Simulation summary

formula & space group & system & functional & remark & result & expt. \\
\hline
ScTiZn4Al2 & P4/mmm, #123 & - & DFT (r2SCAN) & - & E_f -0.2 eV per atom & - \\
CdMoN2 & P6_3mc, #186 & - & DFT (LDA) & - & DOS within ~0.2 eV of E_F 0.150 states/eV per atom & - \\
Fe6Ir2RhAu3 & C2/m, #12 & - & PBEsol+DMFT & - & largest persistent d-electron local moment in the paramagnet 2.674 μB; largest instantaneous d-electron local moment 2.865 μB & - \\
MgZnHgO3 & P2/m & +1% uniaxial strain along [001] & MS2 & - & calculated band gap 1.1 eV & - \\
In2GaAs2Sb & Cm & - & PET-OMAD-S (machine-learned potential) & - & E_f -0.2 eV per atom & - \\
Ba2SrZn & P4mm, #99 & - & PET-OMAD-S (machine-learned potential) & - & K_0 13 GPa & - \\
Mg2Cu3Sb & P-3m1, #164 & - & DFT (PBEsol) & - & lowest zone-centre optic mode frequency (negative when imaginary) 51.10 cm^-1 & - \\
HfTi2Fe3Al6 & Imm2, #44 & lattice parameters set to HfTi2Ru3Al6 values & PBEsol+DMFT & - & largest persistent d-electron local moment in the paramagnet 0.201 μB; largest instantaneous d-electron local moment 1.817 μB & - \\
ordered KI0.5Br1.5 & C2/m, #12 & - & PET-OMAD-S (machine-learned potential) & - & polycrystalline shear wave velocity 0.858 km/s; θ_D from elastic constants 84.41 K & - \\
ScSn2NbO6 & Amm2, #38 & - & evGW0@r2SCAN & - & calculated minimum direct band gap 4.069 eV & - \\
ordered Ta0.75Nb0.25Se2 & R3m, #160 & - & vdW-DF3-opt2 & - & average volume per atom 22 Å3/atom & - \\
TiNi2As2 & P-3m1 & - & DFT (LDA) & - & DOS within ~0.2 eV of E_F 0.796 states/eV per atom & - \\
wurtzite CdTe & P63mc & +1.5% shear strain between [11-20] and [1-100] & hybrid DFT (HSE06) & without LO-TO splitting & highest-frequency Γ mode without LO–TO splitting 142 cm^-1 & unstrained CdTe (F-43m): highest zone-centre phonon 141 cm⁻¹ (Raman scattering) \\
WFe5 & P-62m, #189 & - & EAM (force field) & - & C11 58.29 GPa; C12 303.9 GPa; C13 55.21 GPa; C33 227.5 GPa; C44 13.95 GPa & - \\
trimanganese silicide (Mn3Si) & Pm-3n, #223 & lattice parameters set to Mo3Si values & DFT (PBEsol) & - & DOS within ~0.2 eV of E_F 1.975 states/eV per atom; DOS spin polarization near E_F 3.68 %; highest spin moment of any atom 2.455 μB & unstrained Mn3Si (D0_3, Fm-3m): ordered moment 1.72 μB (for Mn, 4.2 K, C site) \\
MgSc2HfO6 & R-3, #148 & - & HSE06+BSE & - & ground-state direct-exciton binding energy 0.911 eV; first bright exciton energy E_X 5.596 eV; refractive index at 589 nm including excitonic effects 2.075 & - \\
half-Heusler TiPdGe & - & biaxially strained by -0.75% in the (110) plane & DFT (PBEsol) & - & average volume per atom 17 Å3/atom & unstrained TiPdGe (P-62m): volume 15.52 Å³/atom (293 K, diffraction) \\
Cd6S2Te3Se & P1 & - & hybrid DFT (HSE06) & - & calculated band gap 1.5 eV & - \\
NaCuS & P-6m2, #187 & - & SG4 & - & lowest zone-centre optic mode frequency (negative when imaginary) 139.1 cm^-1 & - \\
VRh & P2/m, #10 & - & hybrid DFT (HSE06) & - & K_0 262 GPa & - \\
TiIrCoAl & F-43m, #216 & at 8 GPa & DFT (PBEsol) & doubtful: the average over energy may be far from the value at the Fermi level itself, and can even change the other way & DOS within ~0.2 eV of E_F 0.403 states/eV per atom; DOS spin polarization near E_F 61.86 % & - \\
SiF4 & I-43m & - & rVV10 & - & average volume per atom 15 Å3/atom & volume 15.83 Å³/atom (diffraction) \\
TiFeNiSi2 & I-4m2, #119 & - & DFT (r2SCAN) & - & lowest zone-centre optic mode frequency (negative when imaginary) 162.3 cm^-1 & - \\
Ta2CrRuN2 & P4mm, #99 & - & hybrid DFT (HSE06) & - & DOS within ~0.4 eV of E_F 0.308 states/eV per atom; largest normal-mode wavenumber at the simulation cell's Brillouin-zone center 639.0 cm^-1; formation energy referenced to the P4/nmm phases of TaCrN and TaRuN 15.16 meV/atom & - \\